{"formula": "Bi3IrI2", "sg": "C2/m", "xc": "r²SCAN+rVV10", "ρ_calc [g/cc]": 9.17, "E_compound − E_competing phases [meV atom⁻¹]": 36, "cohesive energy Ec [eV atom⁻¹]": 3.25, "density of states at the Fermi level [per eV per atom]": 0.38}
{"formula": "BiI3", "sg": "R-3c", "experimental value": "BiI3 (R-3): formation enthalpy = -150.6 kJ/mol (298.15 K, quoted from Cubicciotti)", "xc": "DFT (PBE)", "ΔEf [eV atom⁻¹]": -0.41}
{"formula": "Br6PtSn", "sg": "R-3", "xc": "rev-vdW-DF2", "cell volume per atom [A^3/atom]": 31.0}
{"formula": "Ba2NdO6Ta", "sg": "C2/m", "xc": "DFT (r2SCAN)", "ρ_calc [g/cc]": 7.28, "E_compound − E_competing phases [meV atom⁻¹]": -47}
{"formula": "Hg3Na2S4", "sg": "Ibam", "xc": "hybrid DFT (HSE06)", "theoretical smallest valence-to-conduction band separation at the same k-point [eV]": 2.23}
{"formula": "AuLuPt", "sg": "F-43m", "xc": "DFT (PBE)", "ΔEf [eV atom⁻¹]": -0.58}
{"formula": "Na3PSe4", "sg": "P-421c", "xc": "hybrid DFT (HSE06)", "theoretical band gap [eV]": 2.09}
{"formula": "BiO4Re", "sg": "Cmcm", "xc": "r²SCAN+rVV10", "ΔEf [eV atom⁻¹]": -1.62}
{"formula": "CoPdCl4", "sg": "P2/m", "xc": "r²SCAN+rVV10", "ΔEf [eV atom⁻¹]": -0.81}
{"formula": "NpB3", "sg": "R-3m", "xc": "DFT (PBE)", "theoretical band gap [eV]": 0.00}
{"formula": "WOsB", "sg": "Pnma", "xc": "DFT (PBE)", "ΔEf [eV atom⁻¹]": -0.04}
{"formula": "Co2CrNbSb2", "sg": "I-42d", "xc": "DFT (PBE)", "magnetic moment [μB per atom]": 0.50}
{"formula": "U2BN", "sg": "R-3m", "xc": "DFT (r2SCAN)", "ΔEf [eV atom⁻¹]": -0.88}
{"formula": "Bi2Te4Yb", "sg": "R-3m", "xc": "r²SCAN+rVV10", "magnetic moment [μB per atom]": 0.00}
{"formula": "CuMnSe2", "sg": "Pna21", "xc": "r²SCAN+rVV10", "ρ_calc [g/cc]": 5.24, "E_compound − E_competing phases [meV atom⁻¹]": 59, "cohesive energy Ec [eV atom⁻¹]": 3.77, "density of states at the Fermi level [per eV per atom]": 0.38}
{"formula": "Ge5Rh8Sr5", "sg": "Amm2", "case": "non-spin-polarized", "xc": "DFT (r2SCAN)", "cell volume per atom [A^3/atom]": 19.1}